{"formula": "2H-gallium arsenide", "experiment": "GaAs (cubic, F-43m): band gap = 1.4 eV (298 K)", "xc": "optB88-vdW", "calculated smallest direct gap [eV]": 0.336}
{"formula": "hexagonal Ba₃B₂Ti₃O₁₂", "sg": "#189", "xc": "GGA-PBEsol", "calculated smallest direct gap [eV]": 2.607}
{"formula": "HfTeSe", "sg": "C2/m", "case": "+1.5% biaxial strain in the (100) plane", "xc": "MS-PBEl", "remark": "doubtful: the gap is so narrow that the bands may be crossed or inverted", "calculated smallest direct gap [eV]": 0.366}
{"formula": "trigonal Mg₅ZnS₂Te₄", "sg": "#156", "case": "under biaxial strain of +2.4% in the (0001) plane, other dimensions fixed", "xc": "GLLB-SC", "calculated smallest direct gap [eV]": 3.020}
{"formula": "w-BN", "sg": "P63mc", "case": "-1.5% uniaxial strain along [11-20]", "experiment": "BN (hexagonal (h-BN), P63/mmc): smallest direct gap = 6.4 eV (film, 300 K, photocurrent spectroscopy)", "xc": "HSE06 hybrid DFT", "calculated smallest direct gap [eV]": 9.891}
{"formula": "rhombohedral molybdenum disulfide", "case": "(0001) biaxial strain, ε = -2.4%", "xc": "non-SCC DFTB+LJ (tight binding)", "calculated smallest direct gap [eV]": 2.502}
{"formula": "rhombohedral barium bismuthate", "sg": "#148", "xc": "HSE03", "remark": "doubtful: the cell's symmetry or starting geometry may have kept it from a lower structure", "calculated smallest direct gap [eV]": 1.667}
{"formula": "ScIn2AlN4", "sg": "Amm2", "case": "at 4 GPa", "xc": "GGA-PBEsol", "calculated smallest direct gap [eV]": 1.404}
{"formula": "cubic HfAuIn", "sg": "#216", "xc": "DFT-LDA", "calculated smallest direct gap [eV]": 0.773}
{"formula": "chalcostibite copper antimony disulfide", "experiment": "smallest direct gap = 1.41 eV (orthorhombic chalcostibite, powder, UV-VIS-NIR diffuse reflectance)", "xc": "optB86b-vdW+U", "calculated smallest direct gap [eV]": 1.014}
{"formula": "rhombohedral Mg₃In₂O₆", "sg": "#160", "xc": "WC", "calculated smallest direct gap [eV]": 1.685}
{"formula": "cubic RhAsSe", "sg": "#198", "case": "external pressure of 10 GPa", "xc": "HSE12s", "calculated smallest direct gap [eV]": 2.126}
{"formula": "KGeO6I", "sg": "P312", "case": "-1.2% uniaxial strain along [1-100]", "xc": "optB86b-vdW", "calculated smallest direct gap [eV]": 2.618}
{"formula": "orthorhombic POF", "sg": "#33", "xc": "evGW0@PBEsol", "calculated smallest direct gap [eV]": 6.480}
{"formula": "ottemannite (tin sesquisulfide)", "case": "under uniaxial strain of +1.5% in the [010] direction", "xc": "GGA-PBEsol", "calculated smallest direct gap [eV]": 0.394}
{"formula": "Ag2TeI4", "sg": "I4/m", "case": "+1.6% biaxial strain in the (100) plane", "xc": "r2SCAN+D3(BJ)-ATM", "calculated smallest direct gap [eV]": 1.750}
{"formula": "3R-molybdenum ditelluride", "experiment": "MoTe2 (P63/mmc): smallest direct gap = 1.06 eV (spectroscopic ellipsometry)", "xc": "MGGAC", "calculated smallest direct gap [eV]": 1.142}
{"formula": "hexagonal N (nitrogen)", "sg": "#194", "case": "under uniaxial strain of +1.5% in the [112̄0] direction", "experiment": "N2 (Pa-3): optical gap = 8.5 eV (film, 6 K, VUV absorption)", "xc": "rev-vdW-DF2", "calculated smallest direct gap [eV]": 6.965}
{"formula": "tetragonal Sr₂ZnTe₂F₂", "sg": "#115", "case": "(100) biaxial strain, ε = +3.6%", "xc": "HSE06 hybrid DFT", "calculated smallest direct gap [eV]": 2.104}
{"formula": "rhombohedral Cd₃Zn₄Te₇", "sg": "#160", "xc": "DFT-LDA", "calculated smallest direct gap [eV]": 0.815}
{"formula": "rhombohedral lanthanum aluminate", "sg": "#167", "case": "under uniaxial strain of +1.6% in the [0001] direction", "experiment": "unstrained LaAlO3 (perovskite, R-3c): band gap = 5.6 eV", "xc": "PBEsol+D3", "calculated smallest direct gap [eV]": 3.784}
{"formula": "tetragonal K₂NaLiS₂", "sg": "#115", "xc": "GGA-PBEsol", "calculated smallest direct gap [eV]": 2.841}
{"formula": "hexagonal W₃MoTe₈", "sg": "#187", "xc": "MN12-SX", "calculated smallest direct gap [eV]": 1.204}
{"formula": "InSi3C3N", "sg": "Pm", "xc": "HSE06 hybrid DFT", "calculated smallest direct gap [eV]": 3.592}